Task: estimate the DFT (PBEsol) result for Na3Sc2InS6 (C2/m).
Answer: m<sub>e</sub>* 0.64 m_0

Experiment gives CdPdF6 (R-3) a volume of 13.40 Å³/atom (diffraction).
Task: estimate the DFT (PBEsol) result for the cadmium palladium fluoride CdPdF<sub>6</sub> (R-3).
Answer: cell volume per atom 13.6 Å3/atom